{"compound": "orthorhombic SiO2 (silica)", "space_group": "No. 19", "system": "ε_biax = +2% in the (010) plane, all other strains zero", "method": "DFT-r2SCAN", "orientationally averaged effective hole mass (harmonic average) [m₀]": 1.763}
{"compound": "CsRbLa2O4", "space_group": "P-6m2", "method": "DFT-r2SCAN", "calculated smallest direct gap [eV]": 3.571}
{"compound": "rhombohedral intermetallic Ir3Cu2", "space_group": "No. 166", "method": "PET-OMat-S (machine-learned potential)", "heat of formation [eV/atom]": 0.07}
{"compound": "tetragonal intermetallic Rh4IrPtAl6", "space_group": "No. 123", "method": "AM05", "remark": "doubtful: it includes the strain energy of another functional's geometry", "heat of formation [eV/atom]": -1.02}
{"compound": "orthorhombic intermetallic FePt2Co", "space_group": "No. 47", "method": "DFT-r2SCAN", "mean density of states in a window of roughly ±0.2 eV centred on EF [states/eV per atom]": 0.621, "mean Fermi speed [10⁵ m/s]": 4.494, "spin polarisation in the vicinity of the Fermi level [%]": -55.50, "shear modulus (VRH average) [GPa]": 71.89, "Young's modulus (Voigt–Reuss–Hill average) [GPa]": 194.7, "maximum site-projected spin moment [μ_B]": 3.349}
{"compound": "orthorhombic PtB (platinum monoboride)", "space_group": "No. 63", "method": "DFT-r2SCAN", "calculated band gap Eg [eV]": 0.00}
{"compound": "triclinic Ga2Si4O11", "space_group": "No. 2", "system": "at the lattice parameters of Al2Si4O11", "method": "rev-vdW-DF2", "remark": "doubtful", "orientationally averaged effective hole mass (harmonic average) [m₀]": 5.023}
{"compound": "tetragonal intermetallic Ag9Cu", "space_group": "No. 83", "system": "-3% (100) biaxial strain", "method": "PET-OMAD-S (machine-learned potential)", "volume per atom [Å³ per atom]": 15.8}
{"compound": "Ce2N2Cl5", "space_group": "Cmmm", "method": "SevenNet-0 (machine-learned potential)", "volume per atom [Å³ per atom]": 29.9}
{"compound": "trigonal ordered WZrS2.5Se1.5", "space_group": "No. 156", "method": "DFT-HSE06", "remark": "doubtful: it includes the strain energy of another functional's geometry", "heat of formation [eV/atom]": -0.94}
{"compound": "tetragonal ordered Sn0.5Si6.5Pb", "space_group": "No. 111", "system": "-2.4% (001) biaxial strain", "method": "DFT-r2SCAN", "lattice strain Δd/d0 of the (001) planes [%]": 1.861}
{"compound": "Co2FeAl", "space_group": "Fm-3m", "experimental value": "Co2FeAl (alloy, Pm-3m): formation enthalpy = -90 kJ/mol (298 K, high-temperature direct synthesis calorimetry)", "method": "DFT-HSE06", "remark": "doubtful: it includes the strain energy of another functional's geometry", "heat of formation [eV/atom]": -0.47}
{"compound": "orthorhombic intermetallic Mn5Pt", "space_group": "No. 65", "system": "shear strain of +2.25% between the [001] and [100] directions", "method": "DFT-PBEsol", "magnetic moment per atom [μ_B/atom]": 0.00}
{"compound": "tetragonal intermetallic V2CrMn", "space_group": "No. 123", "method": "PET-OMat-S (machine-learned potential)", "incompressibility [GPa]": 221}
{"compound": "trigonal ordered Na0.5Li0.5ScS2", "space_group": "No. 156", "method": "DFT-HSE06", "calculated band gap Eg [eV]": 2.52}
{"compound": "trigonal ordered MoPtSe2.5Te1.5", "space_group": "No. 156", "method": "rVV10+SOC", "remark": "doubtful: the average over energy may be far from the value at the Fermi level itself, and can even change the other way", "mean density of states in a window of roughly ±0.4 eV centred on EF [states/eV per atom]": 0.601}
{"compound": "Cd5SSe3Te", "space_group": "I4mm", "method": "LAK", "remark": "doubtful: it includes the strain energy of another functional's geometry", "heat of formation [eV/atom]": -0.59}
{"compound": "orthorhombic intermetallic PdSn3", "space_group": "No. 64", "method": "DFT-PBEsol", "mean density of states in a window of roughly ±0.4 eV centred on EF [states/eV per atom]": 0.367}
{"compound": "monoclinic ordered Ga0.4Al0.6As0.2Sb0.8", "space_group": "No. 8", "method": "PET-OMat-S+D3(BJ) (machine-learned potential)", "heat of formation [eV/atom]": -0.11}
{"compound": "FeBSi", "space_group": "C2/m", "method": "DFT-r2SCAN", "magnetic moment per atom [μ_B/atom]": 0.23}
{"compound": "rhombohedral Y3AlO6 (yttrium aluminum oxide)", "space_group": "No. 146", "system": "pressure: 3 GPa", "method": "DFT-PBEsol", "electron effective mass m* [m₀]": 0.56}
{"compound": "Cr3NiAl4", "space_group": "P4/mmm", "method": "WC", "calculated band gap Eg [eV]": 0.00}
{"compound": "AgSnGaF6", "space_group": "P3", "system": "on the lattice of InSnGaF6", "method": "rev-vdW-DF2", "calculated band gap Eg [eV]": 3.19}
{"compound": "orthorhombic SnCd2STeSe", "space_group": "No. 63", "method": "DFT-r2SCAN", "volume per atom [Å³ per atom]": 25.1}